Simulation summary

When In2Ga3SbAs4 in R3m, No. 160 is calculated with SG4, the mean atomic volume is 25.9 Å3/atom.

We ran GAM on BaSr5SSe3Te2 in Cm, No. 8 and found that its mean atomic volume is 35.1 Å3/atom.

When D022 TaPt3 in I4/mmm, No. 139 is calculated with r2SCAN meta-GGA, the mean atomic volume is 15.6 Å3/atom. Experimentally, TaPt3 (Pmmn) has a volume of 15.39 Å³/atom (diffraction).

We ran r²SCAN-L on Pt2Mo-type MoNi2 in Immm, No. 71 and found that its mean atomic volume is 12.2 Å3/atom.

When BeZnO2 in I-42d (+1% biaxial strain in the (100) plane) is calculated with PET-OMAD-S+D3(BJ) (machine-learned potential), the mean atomic volume is 8.9 Å3/atom.

We ran r²SCAN-L on Mg4RhCu in P4/mmm, No. 123 and found that its mean atomic volume is 17.0 Å3/atom.

We ran vdW-DF3-opt2 on YBiV2O8 in I-4m2, No. 119 and found that its mean atomic volume is 13.9 Å3/atom.

When Nb2WRuC4 in P3m1, No. 156 is calculated with r2SCAN meta-GGA, the mean atomic volume is 10.8 Å3/atom.

We ran SCAN+rVV10 on BeAg2PbSe4 in I-4, No. 82 and found that its mean atomic volume is 24.7 Å3/atom.

We ran r2SCAN meta-GGA on SrAcAlO4 in I4mm and found that its mean atomic volume is 13.3 Å3/atom.

We ran r2SCAN meta-GGA on BaCa2FeO5 in Immm, No. 71 and found that its mean atomic volume is 13.4 Å3/atom.

We ran EAM (force field) on W in Pm-3n (+1% uniaxial strain along [110]) and found that its mean atomic volume is 15.3 Å3/atom. In the lab, unstrained W (Pm-3n) shows a volume of 16.42 Å³/atom (diffraction).

When Zn3GaN4 in P-43m, No. 215 is calculated with DFT (PBEsol), the mean atomic volume is 11.5 Å3/atom.

We ran r²SCAN+D4 on ordered InAs0.25P0.75 in Pm-3m, No. 221 and found that its mean atomic volume is 21.1 Å3/atom.

When K4SiGeP4 in I222, No. 23 is calculated with DFT (PBEsol), the mean atomic volume is 27.2 Å3/atom.

When CdCuOS in P4/nmm, No. 129 (+0.75% (100) biaxial strain) is calculated with HSE06 hybrid DFT, the mean atomic volume is 18.1 Å3/atom.